Computed values

TiHf$_3$O$_8$ in I$\bar{4}$2m by r²SCAN+SOC → volume 10.9 Å³ per atom
LiFeNbO4 in Imma, +1.5% shear strain between [100] and [010] by vdW-DF-C09 → magnetic moment 0.57 μB per atom
Lu2MnAlO6 in P4/mmm by PET-OMat-S (machine-learned potential) → lowest optical phonon at the zone centre (negative if imaginary) -160.3 cm⁻¹
rock-salt InAs in Fm-3m, +1.6% biaxial strain in the (111) plane, other dimensions held by SCAN → density of states within about 0.2 eV of the Fermi level 0.554 states/eV per atom, mean Fermi velocity 8.359 10⁵ m/s, energy relative to the unstrained cell 5.168 meV/atom, mean in-plane stress, positive in tension 2.406 GPa
Mo$_2$Se$_3$Te in P3m1 by SevenNet-l3i5+D3(BJ) (machine-learned potential) → volume 21.0 Å³ per atom
Co2PtRh in Cmmm by PBEsol → magnetic moment 1.24 μB per atom
Bi2Te3, sheet by SevenNet-l3i5 (machine-learned potential) (remark: without LO-TO splitting) → highest zone-center phonon 139 cm⁻¹
WCrO6 in P4/mmm, at 12 GPa by PBEsol → change in volume -4.709 %
wurtzite magnesium oxide, (10$\bar{1}$0) biaxial strain, ε = -1% by PBE → lattice constant c 5.062 Å, density 2.785 g/cm³, mean distance to the nearest neighbour 1.983 Å, shortest distance from O to its first shell of neighbours 1.983 Å, longest distance from O to its first shell of neighbours 2.000 Å, strain normal to the (10-10) plane 0.958 %; vs expt.: unstrained MgO (Fm-3m): density 3.58 g/cm³ (Irtran 5)
MnNF in Pmn2$_1$, +1% uniaxial strain parallel to [001] by PBEsol → magnetic moment 0.65 μB per atom
Sr$_2$BaO$_3$ in P$\bar{3}$m1, -2% uniaxial strain parallel to [0001] by rigid-ion Morse (force field) → energy relative to the unstrained cell 1.431 meV/atom, uniaxial stress, positive in tension -1.226 GPa
Ge$_3$Si in R3m, ε$_{biax}$ = -3% in the (10$\bar{1}$0) plane, all other strains zero by PBE (remark: doubtful: the gap is so narrow that the bands may be inverted) → hole mass (harmonic mean over directions) 0.091 m_e
PbO (lead(II) oxide) in Pmn2$_1$ by rVV10 → volume 19.5 Å³ per atom; vs expt.: PbO (P4/nmm): volume 19.64 Å³/atom (2 K, diffraction)
MoTaHfC$_3$ in C2/m by r2SCAN → density of states within about 0.4 eV of the Fermi level 0.369 states/eV per atom
TiVCN in P4/mmm by PBEsol → lowest optical phonon at the zone centre (negative if imaginary) 254.1 cm⁻¹
AlInPAs in P3m1, +4.5% uniaxial strain parallel to [11$\bar{2}$0] by PBE → volume 25.4 Å³ per atom
Al$_5$Rh$_4$Co in P4/m, pressure: 20 GPa by PBEsol → volume 11.8 Å³ per atom
MgLiP in P-62m by PBEsol (remark: doubtful: the gap is so narrow that the bands may be inverted) → electron effective mass 0.30 electron masses
Al2NP in Cm by PBEsol+D3 (remark: doubtful: the gap is so narrow that the bands may be inverted) → electron effective mass 0.24 electron masses
Au$_2$Mn in I4/mmm, (001) biaxial strain, ε = +1.5% by PBEsol → lattice constant a 3.395 Å, density 15.15 g/cm³, mean distance to the nearest neighbour 2.766 Å, shortest distance from Mn to its first shell of neighbours 2.770 Å, strain normal to the (001) plane -1.854 %; vs expt.: unstrained Au2Mn (body-centred tetragonal, I4/mmm): a = 3.363 Å (powder, Debye-Scherrer X-ray diffraction), density 15.33 g/cm³ (powder, Debye-Scherrer X-ray diffraction)
CrWSi$_4$ in Cmmm, (001) biaxial strain, ε = -1.6% by PET-OMAD-S (machine-learned potential) → volume 12.3 Å³ per atom
Sn2AsBr in Amm2, at 1 GPa by r²SCAN+rVV10 → volume 26.5 Å³ per atom
Ni$_3$Co in I4/mmm, +2% uniaxial strain parallel to [001] by WC → magnetic moment 0.90 μB per atom; vs expt.: unstrained Ni3Co (alloy, Fm-3m): saturation moment per atom 0.9625 μB (magnetic induction)
W (tungsten) by SevenNet-0 (machine-learned potential) → longitudinal speed of sound in a polycrystal 4.266 km/s, transverse speed of sound in a polycrystal 1.291 km/s, elastic Debye temperature 173.0 K; vs expt.: longitudinal speed of sound 5.22 km/s (ultrasonic), transverse speed of sound 2887 m/s (293 K), Debye temperature 400 K (low-temperature value)